DFT-PBEsol predicts that YCuO₃ (Pnma, No. 62) has a volume of 11 Å^3/atom.
r²SCAN+D3(BJ) predicts that Hf₃Zr₃S₂Se₁₀ (Cm, No. 8) has a volume of 25 Å^3/atom.
DFT-PBEsol gives Rh₃Pt (P4/mmm, No. 123) a volume of 14 Å^3/atom.
DFT-PBEsol predicts that Zr3SnO8 (P-43m) has a volume of 11 Å^3/atom.
MACE-MPA-0 (machine-learned potential) predicts that Al2CoCu2 (Fmmm) has a volume of 12 Å^3/atom.
DFT-r2SCAN gives Cr3Sn (Pm-3n) a volume of 13 Å^3/atom.
PET-OMat-S (machine-learned potential) predicts that Ba2Mg4SbAsBi2 (Cm) has a volume of 33 Å^3/atom.
DFT-PBEsol gives LaPd₂GeSb (P4/nmm, No. 129) a volume of 20 Å^3/atom.
MACE-MPA-0 (machine-learned potential) gives Hf5ScMn2Ru4 (I4/mmm) a volume of 17 Å^3/atom.
DFT-PBEsol gives Sc₄Zr₅ (I4/mmm, No. 139) a volume of 23 Å^3/atom.
DFT-PBEsol predicts that TaPt₄ (I4/m, No. 87) has a volume of 15 Å^3/atom.
r²SCAN+rVV10 predicts that Mg3Y2Au2 (Cmmm) has a volume of 24 Å^3/atom.
r²SCAN+D3(BJ)-ATM gives TlSe-type InGaSe₂ a volume of 25 Å^3/atom.
rev-vdW-DF2 predicts that InGa₂Te₂Se (Cm, No. 8) has a volume of 31 Å^3/atom.
DFT-r2SCAN gives Bi₂Sb₂AsP₃ (Cm, No. 8) a volume of 26 Å^3/atom.
DFT-r2SCAN predicts that RbK7H2Cl2Br4 (Cm) has a volume of 33 Å^3/atom.
DFT-PBEsol predicts that LaY₃Au₄Ge₄ (C2/m, No. 12) has a volume of 21 Å^3/atom.
DFT-PBEsol gives Li₄SrAs₂ (R3̄m, No. 166) a volume of 19 Å^3/atom.
MACE-MPA-0+D3(BJ) (machine-learned potential) gives ZrTeSe4 (C2/m) a volume of 26 Å^3/atom.
DFT-PBEsol gives Pd₂Au₂Bi (P4/mbm, No. 127) a volume of 18 Å^3/atom.
DFT-r2SCAN gives TaWMo₄Al₂ (R3̄m, No. 166) a volume of 16 Å^3/atom.
DFT-r2SCAN predicts that dihafnium sulfide (P3̄m1, No. 164) has a volume of 19 Å^3/atom.
DFT-PBEsol gives TaNb₃Ru₁₂ (Im3̄m, No. 229) a volume of 14 Å^3/atom.
DFT-PBEsol gives LiCd₂GaSe₃S (Cm, No. 8) a volume of 25 Å^3/atom.
BEEF-vdW predicts that SrPb₄Se₅ (Immm, No. 71) has a volume of 31 Å^3/atom.
DFT-HSE06 predicts that CrAlF6 (R-3) has a volume of 12 Å^3/atom.
TM gives BaCaO₂ (P4/mmm, No. 123) a volume of 18 Å^3/atom.
DFT (LDA) gives sinoite (disilicon dinitride oxide) a volume of 12 Å^3/atom. When it is measured, the volume is 11.76 Å³/atom (diffraction).
DFT-HSE06 gives MgAl₂Se₂S₂ (C2, No. 5) a volume of 24 Å^3/atom.
PET-OMat-S (machine-learned potential) predicts that Ge4C (C2/m) has a volume of 19 Å^3/atom.
DFT-PBEsol predicts that AgNbSe₃ (Cmcm, No. 63) has a volume of 20 Å^3/atom.
MACE-MPA-0 (machine-learned potential) gives BaMnN3 (Cmcm) a volume of 15 Å^3/atom.